We ran MACE-MPA-0+D3(BJ) (machine-learned potential) on MgSn₃O₄ (P4mm) (remark: doubtful: the cell is unstable against strain in DFT) and found that its C44 is 7.90 GPa and its polycrystalline Poisson's ratio ν (Hill average) is 0.332. We ran SevenNet-l3i5 (machine-learned potential) on Na₅InF₈ (R-3m) and found that its volume per atom is 15.5 Å³ per atom. We ran hybrid DFT (HSE06) on tetragonal potassium niobate (applied [110]–[001] shear of +3.6%) (remark: doubtful: the cells may differ in a second way, such as a distortion that only some of them made, so their differences needn't come from the stated change) and found that its m_e* is 0.53 m0. We ran PET-MAD-S 1.6 (machine-learned potential) on Ba₂PbTe₃ (P-3m1) ((0001) in-plane biaxial strain of -2%) and found that its volume per atom is 39.7 Å³ per atom. When La₅AgS₈ (I-4) ((100) in-plane biaxial strain of -0.8%) is calculated with r²SCAN0, the theoretical lowest direct bandgap is 3.728 eV. We ran hybrid DFT (HSE06) on Cs₂Rb₂KCuSb₂ (R-3m) ((10-10) in-plane biaxial strain of -2%) and found that its volume per atom is 40.8 Å³ per atom. We ran SCAN+rVV10 on MgGeS2 (P4/mmm) and found that its enthalpy of formation is -0.97 eV/atom. When TiCo₈ (I4/mmm) (uniaxial strain ε = -0.8% along [001]) is calculated with MEAM (force field), the strain energy is 0.309 meV per atom and the applied uniaxial stress (σ > 0 for tension) is -1.101 GPa. We ran WC on In₃Al₂P₃Sb₂ (Imm2) and found that its orientationally averaged effective hole mass (harmonic average) is 0.126 m0 and its 50th-percentile optical transition energy is 3.599 eV. When BeHgZn₃S₅ (Imm2) is calculated with DFT (r2SCAN), the volume per atom is 19.6 Å³ per atom. We ran OFR2 on HfZrSe₂Te₂ (P-3m1) (remark: doubtful: it includes the strain energy of another functional's geometry) and found that its enthalpy of formation is -1.20 eV/atom. When Lu₂ScInN (P4/mmm) is calculated with hybrid DFT (HSE06), the mean density of states in a window of roughly ±0.2 eV centred on E_F is 0.357 states/eV per atom. We ran DFT (r2SCAN) on CdCr₂TiO₆ (R3) and found that its bulk modulus K is 204 GPa. When Cd₂Hg₂ZnSe₅ (I-4m2) is calculated with hybrid DFT (HSE06), the theoretical band gap is 0.78 eV. When Fe2IrRh3Pt3 (Cm) (+1.5% biaxial strain in the (010) plane) is calculated with hybrid DFT (HSE06) (remark: not the ground state), the net magnetization is 1.25 μB/atom. When HfZr₂S₄Se₂ (P-3m1) is calculated with HSE06+BSE, the 50th-percentile optical transition energy is 3.564 eV. We ran DFT (r2SCAN) on Cs3RbNa2BiAs (P3m1) and found that its enthalpy of formation is -0.47 eV/atom. When C₁₀H₁₂As₂O₈S₂ (P-1) is calculated with HISS, the theoretical lowest direct bandgap is 2.055 eV. We ran DFT (r2SCAN) on Sc₂Ni₁₁AuIn₂ (I4/mmm) (remark: doubtful: it includes the strain energy of another functional's geometry) and found that its enthalpy of formation is -0.24 eV/atom. We ran B1WC on YAuTe2 (P-3m1) and found that its theoretical band gap is 0.69 eV. When TiPd2 (I4/mmm) (+3% uniaxial strain along [100]) is calculated with DFT (LDA), the theoretical band gap is 0.00 eV. We ran hybrid DFT (HSE06) on monoclinic silver carbonate (uniaxial strain ε = +1% along [001]) and found that its length of lattice vector a is 3.397 angstrom, its b is 9.672 angstrom, its lattice constant c is 5.026 angstrom, its crystal density is 5.599 g cm⁻³, its average nearest-neighbor distance is 1.590 angstrom and its d_min(Ag–first shell) is 2.200 angstrom. Experimentally, Ag2CO3 (P21/m) has a = 4.852, b = 9.549, c = 3.254 Å (295 K, synchrotron X-ray powder diffraction, on the paper's own axes). Experimentally, unstrained Ag2CO3 (monoclinic, P21/m) has a density of 6.077 g/cm³ (293 K). When Y₅CoAu₄ (P4/mmm) is calculated with PET-OMat-S (machine-learned potential), the Voigt–Reuss–Hill shear modulus is 27.64 GPa, the VRH Young's modulus is 74.66 GPa, the C11 is 110.0 GPa, the C12 is 64.51 GPa, the C13 is 70.97 GPa and the C33 is 117.4 GPa. When Fe₂IrB₃ (R32) is calculated with PET-OMat-S (machine-learned potential), the lowest zone-centre optic mode frequency (negative when imaginary) is 229.2 1/cm.